First-principles data

Ge2SSe (space group R-3m); DFT-PBE; length of lattice vector a 3.917 angstrom; lattice constant c 19.17 angstrom; mass density 5.012 g/cm³; mean nearest-neighbour (NN) spacing 2.750 angstrom; min. Se–1NN distance 2.808 angstrom; longest Se bond length in the first coordination shell 2.808 angstrom
AgInCuSn (space group Pm), (001) plane strained biaxially by -1.2%; DFT-PBEsol; length of lattice vector a 5.375 angstrom; length of lattice vector b 4.145 angstrom; lattice constant c 6.825 angstrom; mass density 8.845 g/cm³; mean nearest-neighbour (NN) spacing 2.686 angstrom; min. In–1NN distance 2.706 angstrom
SnGe2Se3 (space group C2/m), (010) plane strained biaxially by +0.75%; DFT-PBE; length of lattice vector a 21.44 angstrom; length of lattice vector b 4.079 angstrom; lattice constant c 7.189 angstrom; mass density 5.609 g/cm³; mean nearest-neighbour (NN) spacing 2.833 angstrom; min. Sn–1NN distance 2.912 angstrom
MgCdZn3O5 (space group R3m), +1.5% biaxial strain in the (10-10) plane; DFT-PBE; length of lattice vector a 3.298 angstrom; lattice constant c 41.96 angstrom; mass density 5.127 g/cm³; mean nearest-neighbour (NN) spacing 2.022 angstrom; min. Cd–1NN distance 2.188 angstrom; longest Cd bond length in the first coordination shell 2.249 angstrom
La2MoN2O2 (space group P-6m2), at 2.5 GPa; DFT-PBE; length of lattice vector a 3.504 angstrom; lattice constant c 9.950 angstrom; mass density 6.809 g/cm³; mean nearest-neighbour (NN) spacing 2.225 angstrom; min. O–1NN distance 2.086 angstrom; longest O bond length in the first coordination shell 2.086 angstrom
CrTiCN (space group Pm); DFT-r2SCAN; length of lattice vector a 5.131 angstrom; length of lattice vector b 3.020 angstrom; lattice constant c 5.171 angstrom; mass density 5.551 g/cm³; mean nearest-neighbour (NN) spacing 2.096 angstrom; angle between the a and c axes of the conventional cell 110.0 deg
Co6HfZr2Si6 (space group C2/m), uniaxially strained by -1.5% along [100]; DFT-PBE; length of lattice vector a 10.19 angstrom; length of lattice vector b 3.755 angstrom; lattice constant c 11.24 angstrom; mass density 7.301 g/cm³; mean nearest-neighbour (NN) spacing 2.361 angstrom; min. Si–1NN distance 2.228 angstrom
CoCuSi4 (space group R-3m), (0001) plane strained biaxially by +1.5%; DFT-PBEsol; length of lattice vector a 3.911 angstrom; lattice constant c 18.60 angstrom; mass density 4.749 g/cm³; mean nearest-neighbour (NN) spacing 2.321 angstrom; min. Si–1NN distance 2.272 angstrom; longest Si bond length in the first coordination shell 2.769 angstrom
rock-salt cesium bromide, at 3 gigapascals; DFT-PBEsol; length of lattice vector a 6.824 angstrom; mass density 4.447 g/cm³; mean nearest-neighbour (NN) spacing 3.412 angstrom; min. Cs–1NN distance 3.412 angstrom; longest Cs bond length in the first coordination shell 3.412 angstrom; volumetric strain -14.54 % [experimental value: CsBr (CsCl type, Pm-3m) at ambient pressure: density 4.44 g/cm³ (293 K); CsBr (β, rock-salt, Fm-3m) at ambient pressure: a = 7.23 Å]
Li2VSe2 (space group Fmm2), (001) plane strained biaxially by +1%; DFT-PBEsol; length of lattice vector a 8.228 angstrom; length of lattice vector b 8.506 angstrom; lattice constant c 11.67 angstrom; mass density 3.624 g/cm³; mean nearest-neighbour (NN) spacing 2.517 angstrom; min. V–1NN distance 2.486 angstrom
Ba2LaAg5S6 (space group C2/m), (001) plane strained biaxially by -1.2%; DFT-PBEsol; length of lattice vector a 13.61 angstrom; length of lattice vector b 4.174 angstrom; lattice constant c 11.14 angstrom; mass density 6.025 g/cm³; mean nearest-neighbour (NN) spacing 2.604 angstrom; min. Ag–1NN distance 2.371 angstrom [experimental value: Ba2LaAg5S6 (C2/m): a = 13.909, b = 4.229, c = 11.213 Å (single crystal, 115 K, single-crystal X-ray diffraction, on the paper's own axes)]
cubic BiGaO3; DFT-PBEsol; length of lattice vector a 3.852 angstrom; mass density 9.488 g/cm³; mean nearest-neighbour (NN) spacing 2.086 angstrom; smallest separation between any bismuth atom and another atom 2.724 angstrom
ZrTiV2Co4Si4 (space group Pm), -2% biaxial strain in the (001) plane; DFT-PBE; length of lattice vector a 6.013 angstrom; length of lattice vector b 3.586 angstrom; lattice constant c 7.060 angstrom; mass density 6.426 g/cm³; mean nearest-neighbour (NN) spacing 2.353 angstrom; min. Si–1NN distance 2.221 angstrom
M'-YTaO4 (space group P2/c), -0.5% uniaxial strain along [010]; DFT-PBE; length of lattice vector a 5.153 angstrom; length of lattice vector b 5.511 angstrom; lattice constant c 5.342 angstrom; mass density 7.356 g/cm³; mean nearest-neighbour (NN) spacing 1.991 angstrom; min. O–1NN distance 1.885 angstrom [experimental value: YTaO4 (M' monoclinic, P2/c): a = 5.295, b = 5.46, c = 5.108 Å (300 K, P2/a setting, powder XRD, on the paper's own axes), density 7.55 g/cm³ (lightly doped phosphor)]
hafnium diselenide (space group P42/nmc), at 1.5 gigapascals; DFT-PBE; length of lattice vector a 4.586 angstrom; lattice constant c 6.701 angstrom; mass density 7.929 g/cm³; mean nearest-neighbour (NN) spacing 2.664 angstrom; min. Hf–1NN distance 2.664 angstrom; longest Hf bond length in the first coordination shell 2.664 angstrom [experimental value: HfSe2 (P-3m1) at ambient pressure: density 7.46 g/cm³]
YHF (space group F-43m), at 4 gigapascals; DFT-PBE; length of lattice vector a 5.335 angstrom; mass density 4.764 g/cm³; mean nearest-neighbour (NN) spacing 2.310 angstrom; min. F–1NN distance 2.310 angstrom; longest F bond length in the first coordination shell 2.310 angstrom; volumetric strain -4.012 %
Zr2W2C3 (space group R3m); DFT-r2SCAN; length of lattice vector a 3.166 angstrom; lattice constant c 30.70 angstrom; mass density 10.96 g/cm³; mean nearest-neighbour (NN) spacing 2.195 angstrom; min. W–1NN distance 2.109 angstrom; longest W bond length in the first coordination shell 2.138 angstrom
W2MoSi6 (space group C222), (100) plane strained biaxially by +1.6%; DFT-PBE; length of lattice vector a 4.580 angstrom; length of lattice vector b 8.133 angstrom; lattice constant c 6.744 angstrom; mass density 8.358 g/cm³; mean nearest-neighbour (NN) spacing 2.603 angstrom; min. Mo–1NN distance 2.611 angstrom
TaNb2C3 (space group Immm); DFT-r2SCAN; length of lattice vector a 3.166 angstrom; length of lattice vector b 4.476 angstrom; lattice constant c 9.501 angstrom; mass density 9.938 g/cm³; mean nearest-neighbour (NN) spacing 2.230 angstrom; min. Nb–1NN distance 2.238 angstrom
γ-titanium monohydride (space group P42/mmc); DFT-PBEsol; length of lattice vector a 2.911 angstrom; lattice constant c 4.563 angstrom; mass density 4.199 g/cm³; mean nearest-neighbour (NN) spacing 1.849 angstrom
Co2FeAl (space group Fm-3m); DFT-PBE; length of lattice vector a 5.711 angstrom; mass density 7.157 g/cm³; mean nearest-neighbour (NN) spacing 2.473 angstrom; min. Co–1NN distance 2.473 angstrom; longest Co bond length in the first coordination shell 2.473 angstrom [experimental value: a = 5.73 Å (Heusler)]
In2SeS (space group P3m1); PBE+D3(BJ); length of lattice vector a 3.959 angstrom; lattice constant c 16.33 angstrom; mass density 5.106 g/cm³; mean nearest-neighbour (NN) spacing 2.598 angstrom; min. S–1NN distance 2.551 angstrom; longest S bond length in the first coordination shell 2.552 angstrom
NbW2Mo2 (space group Fmmm), uniaxially strained by -1% along [100]; DFT-PBE; length of lattice vector a 3.160 angstrom; length of lattice vector b 4.530 angstrom; lattice constant c 22.73 angstrom; mass density 13.32 g/cm³; mean nearest-neighbour (NN) spacing 2.736 angstrom; min. W–1NN distance 2.730 angstrom
NbO2 (space group I41/amd); DFT-PBE; length of lattice vector a 4.037 angstrom; lattice constant c 8.863 angstrom; mass density 5.744 g/cm³; mean nearest-neighbour (NN) spacing 2.019 angstrom; min. Nb–1NN distance 2.019 angstrom; longest Nb bond length in the first coordination shell 2.161 angstrom [experimental value: NbO2 (I41/a): density 5.9 g/cm³ (X-ray)]